Simulation summary

Within DD-r²SCANH with spin-orbit coupling, RbBiW2O8 (C2/c) is found to have a DD-r2SCANH minimum direct gap minus fundamental gap of 0.15 eV. In the lab, Cu2BaS2 (Pnma) shows a volume of 19.67 Å³/atom (diffraction). tetragonal Cu2BaS2 was studied in r²SCAN+rVV10, where its cell volume per atom equals 18.8 A^3/atom. Within r2SCAN, TlZnMoO5H (Pnma, No. 62) is found to have a ΔH_f of -1.68 eV/atom. ZrSrN2 (P4/nmm, No. 129) was studied in DD-r²SCANH with spin-orbit coupling, where its calculated E_g equals 2.69 eV. Within r2SCAN, CdHgMgLi (F-43m, No. 216) is found to have an energy relative to the most stable decomposition products of 56 meV/atom and a N(E_F) of 0.23 per eV per atom. PdAsS (Pmn21, No. 31) was studied in r2SCAN, where its width of the energy window where the principal components of Re ε differ in sign equals 0.00 eV, its chroma √(a*² + b*²) equals 5, its CIELAB L* equals 72, its a* value equals -3, its b* color value (+ yellow, − blue) equals -4 and its smallest eigenvalue of the plasma frequency tensor equals 3.67 eV. As measured, LiCl (Fm-3m) has a formation enthalpy of -408.5 kJ/mol (compiled standard enthalpy). Within r2SCAN, lithium chloride (Pm-3n, No. 223) is found to have a ΔH_f of -2.02 eV/atom. ReTa3Cs2O12 (R3m, No. 160) was studied in DD-r²SCANH with spin-orbit coupling, where its calculated E_g equals 3.82 eV. Ba3Au2 (P4/mbm) was studied in isotropic Eliashberg theory in PBEsol, where its superconducting transition temperature from isotropic Eliashberg theory equals 0.0 K. SnTl2Na (I4/mmm, No. 139) was studied in r2SCAN, where its volumetric mass density equals 8.28 g/cm^3, its cohesive energy per atom equals 2.22 eV/atom and its N(E_F) equals 0.395 per eV per atom. Within r2SCAN, YLiH2O (P4/mbm, No. 127) is found to have a ΔH_f of -1.56 eV/atom. Within r2SCAN, InSrLi6 (R-3m, No. 166) is found to have a frequency of the highest optical mode at q = 0 neglecting LO–TO splitting of 351 1/cm, a min. optical phonon freq. of 52 1/cm and a frequency of Sr vibrating in phase with its periodic images of 61 1/cm. NbTaO4Cl2 (P21/m, No. 11) was studied in r²SCAN+rVV10, where its m*_DOS,e equals 1.33 m_0, its effective electron mass m_n* in the direction of lowest mass equals 0.29 m_0, its vertical energy gap from the conduction band edge to the next band up equals 0.25 eV, its density of states effective mass of holes m_dh equals 3.82 m_0, its hole effective mass in the lightest direction equals 1.08 m_0 and its highest hole effective mass in any crystal direction equals 8.84 m_0. Pt3Pa (P63/mmc, No. 194) was studied in r2SCAN, where its cell volume per atom equals 18.0 A^3/atom. Within r²SCAN, for the best-conducting or the mean polarisation, D022 NbPd3 (I4/mmm) (remark: above a zero of ε1 at 0.77 eV that is too damped to count) is found to have an energy of the lowest-lying plasmon mode for the most conducting or the mean polarization of 9.07 eV. LiAlF4 (Cccm) was studied in r²SCAN+rVV10, where its volumetric mass density equals 2.59 g/cm^3, its energy relative to the most stable decomposition products equals 25 meV/atom and its cohesive energy per atom equals 5.14 eV/atom.